{"formula": "hexagonal perovskite barium nickelate", "case": "+2% biaxial strain in the (11-20) plane", "experiment": "unstrained BaNiO3 (P63/mmc): volume = 13.20 Å³/atom (diffraction)", "xc": "r²SCAN", "cell volume per atom [A^3/atom]": 13.6}
{"formula": "B1 lead telluride", "experiment": "volume = 29.18 Å³/atom (diffraction)", "xc": "LDA", "cell volume per atom [A^3/atom]": 32.2}
{"formula": "rhombohedral Sc₂MnZrO₆", "sg": "R3", "xc": "GGA-PBEsol", "cell volume per atom [A^3/atom]": 11.8}
{"formula": "C6H16Al2Cl4N2", "sg": "P-1", "xc": "rVV10", "cell volume per atom [A^3/atom]": 11.1}
{"formula": "hexagonal EuHgPb", "sg": "P6₃mc", "xc": "HSE", "cell volume per atom [A^3/atom]": 29.8}
{"formula": "NbAs", "sg": "I41md", "experiment": "volume = 17.39 Å³/atom (diffraction)", "xc": "PET-OMat-S (machine-learned potential)", "cell volume per atom [A^3/atom]": 17.9}
{"formula": "HT-TiPtGe", "xc": "r²SCAN", "cell volume per atom [A^3/atom]": 15.6}
{"formula": "rhombohedral Tl₄MnSnF₁₂", "sg": "R3̄m", "case": "at 4 GPa", "xc": "GGA-PBEsol", "cell volume per atom [A^3/atom]": 15.2}
{"formula": "cubic Ir₃Cd₇", "sg": "Im3̄m", "case": "-1% biaxial strain in the (111) plane", "xc": "r²SCAN", "cell volume per atom [A^3/atom]": 20.9}
{"formula": "orthorhombic CaMgZn₂Se₄", "sg": "Imm2", "xc": "MACE-MPA-0 (machine-learned potential)", "cell volume per atom [A^3/atom]": 28.7}
{"formula": "tetragonal Lu₄CuIn₃", "sg": "P4/mmm", "xc": "PET-OMat-S (machine-learned potential)", "cell volume per atom [A^3/atom]": 23.7}
{"formula": "monoclinic Sr₃Pb₅O₈", "sg": "Cm", "xc": "r²SCAN", "cell volume per atom [A^3/atom]": 18.2}